Computed values

ilmenite-type ZnGeO3, rhodium-on-zinc substitution (RhZn), 1 of 8 replaced by HSE06 (remark: doubtful) -> theoretical widest gap near the Fermi level 1.595 eV
NbS3-I, manganese-on-niobium substitution (MnNb) (site 2 of 2), 1 of 8 replaced by HSE06 (remark: doubtful) -> theoretical widest gap near the Fermi level 0.546 eV, theoretical gap between filled and empty levels 0.546 eV [measured: undoped NbS3 (P-1): band gap = 1.0 eV (photoconduction edge)]